DFT results

Q: What does PBEsol+D3(BJ) give for the (0 0 1) surface plane of SbP5 (P21/m) (5.4 Å film)?
A: The calculated smallest direct gap is 0.584 eV.

Task: estimate the LDA result for Au incorporated on the Cd sublattice (AuCd) (site 2 of 2) in HgCd2Mg3S6 (Cm) (1 in 6) (remark: doubtful: it includes the strain energy of another functional's geometry).
Answer: substitution energy 2.4 eV

Q: What does HSE give for Y incorporated on the Ho sublattice (YHo) in HoNaRb2F6 (I4/m) (1 in 4)?
A: The calculated widest gap near the Fermi level is 7.645 eV, the calculated gap between filled and empty levels is 7.645 eV, the net spin moment of the cell is 12 μB and the largest spin moment on one atom is 3.928 μB.

Task: estimate the r²SCAN result for GaAl3Ir2Zr2 (Cm).
Answer: formation energy -0.9 eV per atom

Task: estimate the mBEEF result for the (1 0 0) surface plane of Hf2BN (Cmcm) (8.3 Å film).
Answer: calculated band gap 0.0 eV

Q: What does vdW-DF-C09 give for the (010) surface of SrAgAl2Si (Imm2) (10.9 Å film)?
A: The work function is 3.3 eV.

Q: What does LDA give for YK3Cl6 (R-3)?
A: The calculated widest gap near the Fermi level is 5.261 eV and the calculated gap between filled and empty levels is 5.261 eV.

Q: What does r2SCAN+rVV10 give for the (1 0 0) surface plane of AlCu2BS4 (I-4) (12.7 Å film) (remark: doubtful: the cells may differ in a second way, such as a distortion that only some of them made, so their differences needn't come from the stated change)?
A: The surface energy is 1.3 J/m².

Task: estimate the HSE result for the (0 0 1) surface plane of Bi2In3Ca (C2/c) (4.5 Å film).
Answer: calculated band gap 0.0 eV

Q: What does r2SCAN+SOC give for Ag6TiZr2Hf3 (Cmm2)?
A: The density of states within about 0.4 eV of the Fermi level is 0.516 states/eV per atom and the energy of mixing from HfZrAg2 and HfTiAg2 in the P4mm structure is 8.014 meV/atom.

Task: estimate the LDA result for Zn2Ti3Hf5 (Amm2) (remark: doubtful: it includes the strain energy of another functional's geometry).
Answer: energy of mixing from Ti4Zn and Hf4Zn in the I4/mmm structure 23.59 meV/atom

Q: What does r²SCAN give for a neutral Ge-on-Si antisite defect (GeSi) (site 6 of 6) in GeSi5 (R3) (48-atom cell, Si-rich) (remark: doubtful: it includes the strain energy of another functional's geometry)?
A: The formation energy is -0.1 eV.

Q: What does HSE give for Ba7F12Cl2 (P-6)?
A: The lattice constant a is 10.67 Å and the lattice constant c is 4.184 Å.
Experiment gives Ba7F12Cl2 (P-6) a = 10.635, c = 4.175 Å (single crystal, 294 K, single-crystal X-ray diffraction).

Q: What does HSE give for the (11-20) surface plane of Zn2Cd3S2Te3 (R3m) (4.3 Å film)?
A: The ionization energy is 6.2 eV.

Task: estimate the GGA-PBEsol result for a neutral missing O atom (VO) (site 2 of 4) in NbTaO4 (I41) (24-atom cell, from the pure elements).
Answer: formation energy 5.6 eV

Q: What does HSE give for PtY2Te (R-3m)?
A: The density of states within about 0.2 eV of the Fermi level is 0.465 states/eV per atom and the mean Fermi velocity is 3.687 10⁵ m/s.